DFT results

With r2SCAN+rVV10, we obtain for TlTbF6 (Amm2) (remark: 4f moments left out) a total magnetic moment per atom of 0.00 Bohr magnetons per atom.
With r2SCAN+U, we obtain for Rb3Co2O5 (P21/m) a crystallographic density D_x of 4.06 g/cm^3 and an E_compound − E_competing phases of 21 meV/atom.
Calculations on HgSi2O5 (C2) with r2SCANh yield a ΔE_f of -2.34 eV/atom.
Calculations on Cs2Sn4Se9 (P1) with r2SCAN+rVV10 yield a calculated electronic band gap of 1.13 eV.
Calculations on MgInI4 (P222) with r2SCAN+rVV10 yield an average volume per atom of 43.7 Å3/atom.
Calculations on Li2CdAl2Te5 (P1) with HSEsol yield a ΔE_f of -0.76 eV/atom.
With DFT-PBE, we obtain for Ni5Al3Si2 (P4/mmm) a K_0 of 169 GPa.
Calculations on NbSiS (P4/nmm) with r2SCAN+rVV10 yield a ΔE_f of -0.83 eV/atom.
With DFT-r2SCAN, we obtain for Na5P3O10 (C2/c) a calculated minimum vertical gap between the valence and conduction bands of 5.53 eV.
With PBEsol+DMFT at 600 K with a fixed double counting, paramagnetic, we obtain for Zr2Fe3Ni9P7 (P-6) (double counting: fixed, kelvin: 600) a DMFT bandgap E_g in the PM phase of 0.0 eV, a correlation-induced mass enhancement calculated with DMFT of 1.8, a DMFT-calculated electronic heat capacity coefficient per f.u. of 77.8 mJ/(mol K²), a largest screened local moment along one axis from paramagnetic DMFT of 1.1 Bohr magnetons and a largest equal-time local moment ⟨m_z²⟩^(1/2) from dynamical mean-field theory (DMFT) of 1.99 Bohr magnetons.
With r2SCAN+U, we obtain for NaLa3V4O12 (P1) a highest magnetic moment on any atom of 1.36 Bohr magnetons, a magnetisation μ_0M of 0.00 T and a lowest energy among non-FM spin configurations, referenced to FM of -3 meV per magnetic atom.
Calculations on BaNd2FeO5 (I4/mcm) with r2SCAN+U yield a weight fraction released as O2 in the first step of 2.8 %.
With DFT-PBE, we obtain for tetragonal ThAs2 an average volume per atom of 24.2 Å3/atom. In the lab, it shows a volume of 23.86 Å³/atom (diffraction).
Calculations on Cu2MoSe4 (P-42c) with a Pourbaix diagram (r2SCAN+rVV10, with tabulated energies of ions and oxides) yield a maximum fraction of atoms other than O and H dissolved or released as gas at pH 1 between −0.7 and 0.7 V of 100 %, a volume ratio of oxygen-containing solid products to the parent phase at its least stable potential between −0.7 and 0.7 V at pH 1 of 0.0 and a highest energy above the Pourbaix hull at pH 1 for potentials from −0.7 to 0.7 V of 0.54 eV/atom.
Calculations on RaVN2F4 (I-4m2) with DFT-HSE06 yield a calculated electronic band gap of 2.10 eV.
With DFT-r2SCAN, we obtain for MnCo7 (R-3m) a ΔE_f of 0.04 eV/atom.